{"formula": "BN", "sg": "F-43m", "case": "biaxially strained by +3% in the (111) plane", "xc": "CHGNet 0.3.0 (machine-learned potential)", "volume [Å³ per atom]": 6.2, "experiment": "unstrained BN (F-43m): volume = 5.91 Å³/atom (diffraction)"}
{"formula": "chromium ruthenium iridium nitride (Cr6RuIrN2)", "sg": "P4/mmm", "case": "biaxially strained by +2% in the (001) plane", "xc": "GGA-PBE", "volume [Å³ per atom]": 11.4}